Computed values

Q: What does PET-OMat-S (machine-learned potential) give for BaS in P63mc?
A: The volume is 40 Å^3/atom.
Experiment gives BaS (Fm-3m) a volume of 32.58 Å³/atom (diffraction).

Q: What does PBEsol give for wurtzite-stannite Cu2ZnSiS4?
A: The volume is 18 Å^3/atom.
Experiment gives Cu2ZnSiS4 (Pmn21) a volume of 18.26 Å³/atom (296 K, diffraction).